DFT results

Calculations on L12 TiNi<sub>3</sub> [#221] with HSE yield a K<sub>0</sub> of 212 GPa.
Calculations on PbMg2CdTeSSe2 [P1] with GGA-PBEsol yield a K<sub>0</sub> of 32 GPa.
Calculations on monoclinic BaAlGaO<sub>4</sub> [#9] with MACE-MPA-0 (machine-learned potential) yield a K<sub>0</sub> of 76 GPa.
With GGA-PBEsol, we obtain for monoclinic RbLiI<sub>2</sub>O<sub>6</sub> [#6] a K<sub>0</sub> of 16 GPa.
Calculations on orthorhombic La<sub>3</sub>Y<sub>3</sub>Mg<sub>2</sub>InAl<sub>3</sub> [#44] with PET-OMat-S (machine-learned potential) yield a K<sub>0</sub> of 47 GPa.
With GGA-PBEsol, we obtain for RbRhSe2 [R-3m] a K<sub>0</sub> of 58 GPa.
Calculations on tetragonal MgSc<sub>2</sub>Zn [#99] with GGA-PBEsol yield a K<sub>0</sub> of 58 GPa.
With PET-OMAD-S (machine-learned potential), we obtain for orthorhombic CsYMgSe<sub>3</sub> [#63] a K<sub>0</sub> of 23 GPa.
Calculations on tetragonal YIn<sub>2</sub>Al [#123] with HSE yield a K<sub>0</sub> of 64 GPa.
With GGA-PBEsol, we obtain for rhombohedral YCd<sub>2</sub>PO<sub>6</sub> [#148] a K<sub>0</sub> of 187 GPa.
Calculations on monoclinic CuCdInS<sub>3</sub> [#8] with GGA-PBEsol yield a K<sub>0</sub> of 70 GPa.
Calculations on hexagonal Rb<sub>3</sub>CO<sub>3</sub>F [#176] with SevenNet-0 (machine-learned potential) yield a K<sub>0</sub> of 20 GPa.
With GGA-PBEsol, we obtain for rhombohedral Ba<sub>2</sub>Al<sub>3</sub>Ag [#166] a K<sub>0</sub> of 47 GPa.
With GGA-PBEsol, we obtain for TaMoCN [Imm2] a K<sub>0</sub> of 366 GPa.
With GGA-PBEsol, we obtain for NaAg2BiBrCl5 [P1] a K<sub>0</sub> of 29 GPa.
With HSE, we obtain for Sr3AuN [Pm-3m] a K<sub>0</sub> of 43 GPa.
Calculations on tetragonal NaAg<sub>4</sub>Cl<sub>5</sub> [#139] with HISS+SOC yield a K<sub>0</sub> of 41 GPa.
Calculations on trigonal Hf<sub>2</sub>NbC<sub>3</sub> [#164] with PET-OMat-S (machine-learned potential) yield a K<sub>0</sub> of 246 GPa.
With GGA-PBEsol, we obtain for tetragonal OsGaTl [#107] a K<sub>0</sub> of 110 GPa.
Calculations on monoclinic FeAlO<sub>4</sub> [#14] with GGA-PBEsol (remark: not the ground state) yield a K<sub>0</sub> of 223 GPa.
Calculations on trigonal SnSi<sub>5</sub> [#156] with GFN1-xTB (tight binding) yield a K<sub>0</sub> of 76 GPa.
Calculations on monoclinic SrTiNb<sub>2</sub>O<sub>8</sub> [#12] with HSE12s yield a K<sub>0</sub> of 58 GPa.
With PET-OMAD-S (machine-learned potential), we obtain for orthorhombic NbHfTaC<sub>3</sub> [#44] a K<sub>0</sub> of 272 GPa.
Calculations on Ag2Pt5Cu [I4/mmm] with PET-OMAD-S (machine-learned potential) yield a K<sub>0</sub> of 208 GPa.
In the lab, CaSO4 (Cmcm) shows a bulk modulus of 54.9 GPa (295 K, Voigt-Reuss-Hill average of measured elastic constants). Calculations on tetragonal CaSO<sub>4</sub> [#141] with PET-OMAD-S (machine-learned potential) yield a K<sub>0</sub> of 76 GPa.
Calculations on monoclinic Ag<sub>2</sub>CuSiSSe<sub>3</sub> [#8] with PET-OMat-S (machine-learned potential) yield a K<sub>0</sub> of 57 GPa.
Calculations on monoclinic CdHgZn<sub>2</sub>Te<sub>3</sub>Se [#8] with PBE0 yield a K<sub>0</sub> of 47 GPa.
Calculations on cubic CuAg<sub>3</sub>Br<sub>4</sub> [#215] with GFN1-xTB (tight binding) yield a K<sub>0</sub> of 41 GPa.
Calculations on monoclinic SrSc<sub>2</sub>O<sub>4</sub> [#11] with r²SCAN yield a K<sub>0</sub> of 127 GPa.
Calculations on monoclinic Sc<sub>6</sub>As<sub>3</sub>TeSe<sub>2</sub> [#12] with GGA-PBEsol yield a K<sub>0</sub> of 86 GPa.
Calculations on tetragonal Mg<sub>4</sub>RhAg [#123] with GGA-PBEsol yield a K<sub>0</sub> of 66 GPa.
Calculations on monoclinic Rb<sub>2</sub>Cd<sub>2</sub>SnTe<sub>4</sub> [#12] with PET-MAD-S 1.6 (machine-learned potential) yield a K<sub>0</sub> of 19 GPa.